compound & space group & system & method & V/N [Å³ per atom] & experiment \\
\hline
ZnPt$_6$Mo & P4/mmm & - & GGA-PBEsol & 15 & - \\
AlB2-type TiB$_2$ & - & - & PET-OMat-S (machine-learned potential) & 9 & volume = 8.59 Å³/atom (diffraction) \\
Ni$_2$LaP$_2$ & I4/mmm & at 2.5 GPa & HSE06 hybrid DFT & 15 & Ni2LaP2 (I4/mmm) at ambient pressure: volume = 15.47 Å³/atom (diffraction) \\
Nb$_2$BaO$_6$ & C2/m & - & GGA-PBEsol & 15 & Nb2BaO6 (P21/c): volume = 13.86 Å³/atom (diffraction) \\
SnAg$_2$BeTe$_2$Se$_2$ & C2 & - & SOGGA & 26 & - \\
LiNO2 & Imm2 & - & MS-B86bl & 11 & - \\
Ag2TeBr4I2 & I4/m & - & GGA-PBEsol & 34 & - \\
C & R-3m & +2.4% [0001] uniaxial strain & DFT-LDA & 9 & unstrained C (Fd-3m): volume = 5.67 Å³/atom (diffraction) \\